{"formula": "AsBaO8PZr", "sg": "Cm", "case": "(001)-plane biaxial strain: -2.4%, cell clamped out of plane", "xc": "r2SCAN", "remark": "without LO-TO splitting", "top zone-centre optical mode [cm-1]": 1161}
{"formula": "As4In2MgSn", "sg": "I-42m", "case": "+1% biaxial strain parallel to (001)", "xc": "GW (G₀W₀@HSE06)", "theoretical VBM–CBM gap [eV]": 0.93}
{"formula": "ordered Mg0.25Hg0.75Te", "sg": "I-42m", "xc": "HSE06", "theoretical VBM–CBM gap [eV]": 0.73}
{"formula": "HfN2Zn", "sg": "I41/amd", "xc": "PBEsol", "E_form [eV atom⁻¹]": -1.07}
{"formula": "Li3SSe3Ta", "sg": "Cm", "xc": "HSEsol", "remark": "without LO-TO splitting", "top zone-centre optical mode [cm-1]": 417}
{"formula": "AgZn2Ga", "sg": "R3m", "xc": "r2SCAN", "a-axis length [Å]": 2.919, "cell parameter along the c axis [Å]": 25.75, "theoretical density [g/cm^3]": 8.084, "mean NN distance [Å]": 2.724, "min. Ag–1NN distance [Å]": 2.728, "longest center-to-vertex distance in the Ag coordination polyhedron [Å]": 2.919}
{"formula": "CaCdSe5Zn3", "sg": "Imm2", "xc": "r2SCAN", "theoretical density [g/cm^3]": 4.731, "mean NN distance [Å]": 2.526, "a-axis length [Å]": 4.150, "b-axis lattice constant [Å]": 4.150, "cell parameter along the c axis [Å]": 30.30, "mean distance between the calcium site and the 4 closest atoms [Å]": 2.798}
{"formula": "RuZn3", "sg": "Pmmm", "xc": "r2SCAN", "average DOS within approximately ±0.2 eV of the Fermi level [states/eV per atom]": 0.652, "Fermi velocity averaged over the Fermi surface [10⁵ m/s]": 4.346, "intraband plasma frequency ωp (isotropic average) [eV]": 5.860, "orientationally averaged ρλ figure of merit [10⁻¹⁶ Ω m²]": 8.682}
{"formula": "SnAs2Te4", "sg": "R-3m", "xc": "rVV10", "minimum optical phonon frequency ω_min at the Γ point (imaginary modes negative) [cm-1]": -43.39}
{"formula": "F6LiRbTe", "sg": "P312", "xc": "r2SCAN", "remark": "doubtful", "hole effective mass mh* harmonically averaged over directions [mₑ]": 6.982}
{"formula": "In2Ga3P4Sb", "sg": "R3m", "case": "+0.8% biaxial strain in the (0001) plane", "xc": "r2SCAN+D3(BJ)-ATM", "strain energy per atom [meV per atom]": 1.463, "average in-plane stress (tensile positive) [GPa]": 1.210}
{"formula": "B4HfTa", "sg": "P6/mmm", "xc": "r2SCAN", "elastic stiffness constant C33 [GPa]": 468.6, "elastic stiffness constant C44 [GPa]": 257.3, "Poisson's ratio (Voigt–Reuss–Hill average)": 0.180, "polycrystalline longitudinal sound velocity [km s⁻¹]": 7.147, "shear sound speed (polycrystalline) [km s⁻¹]": 4.464, "ΘD (elastic) [K]": 692.1}
{"formula": "PbSiSn", "sg": "Imm2", "xc": "HSE12s", "volume per atom [Å³ per atom]": 31.1}
{"formula": "CeCoGe3", "sg": "Fmm2", "xc": "r2SCAN+rVV10", "volume per atom [Å³ per atom]": 17.6, "experiment": "CeCoGe3 (I4mm): volume 18.34 Å³/atom (diffraction)"}
{"formula": "Al2BaCaIn2Te8", "sg": "P422", "xc": "r2SCAN", "volume per atom [Å³ per atom]": 35.9}
{"formula": "BaMg2P4Sr3", "sg": "Cm", "xc": "PBEsol", "⟨ε∞⟩": 8.356, "directionally averaged long-wavelength refractive index": 2.891}
{"formula": "BaPb3Se4", "sg": "Cmmm", "case": "lattice parameters set to BaPb3S4 values", "xc": "MN15", "theoretical VBM–CBM gap [eV]": 2.26}
{"formula": "Ge2SiSnTe8", "sg": "P-4", "xc": "r2SCAN", "remark": "without LO-TO splitting", "top zone-centre optical mode [cm-1]": 368}
{"formula": "titanium aluminide", "sg": "Pmma", "xc": "r2SCAN", "bulk modulus K [GPa]": 122, "experiment": "TiAl (γ, P4/mmm): bulk modulus 110 GPa (298 K)"}
{"formula": "AlBeInTe4", "sg": "I-4", "xc": "MACE-MPA-0 (machine-learned potential)", "bulk modulus K [GPa]": 36}
{"formula": "Pb3SeTe2", "sg": "Immm", "xc": "vdW-DF3-opt2", "E_form [eV atom⁻¹]": -0.44}
{"formula": "Na2S4SnSr", "sg": "I-42m", "xc": "GW (G₀W₀@LDA)", "theoretical VBM–CBM gap [eV]": 3.40, "experiment": "Na2S4SnSr (trigonal, R3c): band gap 3.12 eV"}
{"formula": "Ag2AlSr", "sg": "R3m", "case": "lattice parameters set to SrAg2Zn values", "xc": "r2SCAN", "(ρλ)_ab [10⁻¹⁶ Ω m²]": 9.620, "ρ0λ along c [10⁻¹⁶ Ω m²]": 44.24}
{"formula": "NiPdSrZn", "sg": "R3m", "xc": "r2SCAN", "E_form [eV atom⁻¹]": -0.32}
{"formula": "Cl3FHg2Tl4", "sg": "C222", "xc": "PBEsol", "E_form [eV atom⁻¹]": -0.78}
{"formula": "epsilon-nickel nitride", "case": "+1.2% biaxial strain parallel to (10-10)", "xc": "PBEsol", "minimum optical phonon frequency ω_min at the Γ point (imaginary modes negative) [cm-1]": 144.6}
{"formula": "MgGa2GeN4", "sg": "Pmm2", "xc": "PBEsol", "bulk modulus K [GPa]": 165}
{"formula": "S2TeZn3", "sg": "I-4m2", "case": "(001)-plane biaxial strain: +3.6%, cell clamped out of plane", "xc": "LDA", "theoretical VBM–CBM gap [eV]": 1.04}
{"formula": "ordered Ge0.25Si0.75O2", "sg": "Pmmm", "xc": "r2SCAN+rVV10", "E_form [eV atom⁻¹]": -2.67}
{"formula": "BeHg3S2Se2", "sg": "Fmm2", "case": "+1% biaxial strain parallel to (001)", "xc": "r2SCAN+D3(BJ)", "theoretical VBM–CBM gap [eV]": 0.62}
{"formula": "Cd3Hg3S4Te2", "sg": "P3m1", "xc": "PBEsol+D3(BJ)", "remark": "doubtful: it includes the strain energy of another functional's geometry", "E_form [eV atom⁻¹]": -0.33}
{"formula": "AsCaHg", "sg": "P-1", "xc": "PET-MAD-S 1.6+D3(BJ) (machine-learned potential)", "volume per atom [Å³ per atom]": 25.0}